We ran GGA-PBEsol on a (110) slab of Rb₄HCl₃ in P4/mmm (16.1 Å film) and found that its valence band maximum below the vacuum level is 3.91 eV.

We ran GGA-PBEsol on a sheet of P and found that its valence band maximum below the vacuum level is 6.19 eV.

We ran GGA-PBE on a (11-20) slab of Ga₂NP in P3m1 (3.5 Å film) and found that its valence band maximum below the vacuum level is 5.47 eV.

When the (001) surface of GeTi2O6 in C2 (17.8 Å film) is calculated with GGA-PBEsol, the valence band maximum below the vacuum level is 7.06 eV.

When a sheet of Sn₂GeSSe₅ is calculated with revPBE+D3(BJ) (remark: doubtful), the valence band maximum below the vacuum level is 5.83 eV.

We ran vdW-DF-cx on a sheet of 1T-SnSe2 in P-3m1 (5 layers) and found that its valence band maximum below the vacuum level is 5.90 eV.

We ran PBE0@PBE on a (001) slab of SnS₂ in Fd-3m (13.2 Å film) and found that its valence band maximum below the vacuum level is 7.03 eV. Experimentally, SnS2 (2H polytype, hexagonal layered, P-3m1) has an ionisation energy of 6.44 eV (single crystal, (001) face, 300 K, XPS valence band and secondary electron cut-off).

When a (010) slab of Ga₃Al₂AsSb₄ in Cm (4.3 Å film) is calculated with GGA-PBEsol, the valence band maximum below the vacuum level is 5.06 eV.

We ran GGA-PBE on a sheet of AgCrP₂Se₆ in C2 (2 layers) and found that its valence band maximum below the vacuum level is 5.16 eV.

We ran GGA-PBEsol on the (11-20) surface of Ga2AlAs2Sb in P3m1 (8.2 Å film) and found that its valence band maximum below the vacuum level is 4.91 eV.

When a sheet of Ge₂BiSb₃Te₈ in Pm (1 layer) is calculated with HSE06@PBE (remark: doubtful), the valence band maximum below the vacuum level is 4.69 eV.

We ran PW91 on a (11-20) slab of InGaAsSb in R3m (8.6 Å film) and found that its valence band maximum below the vacuum level is 4.77 eV.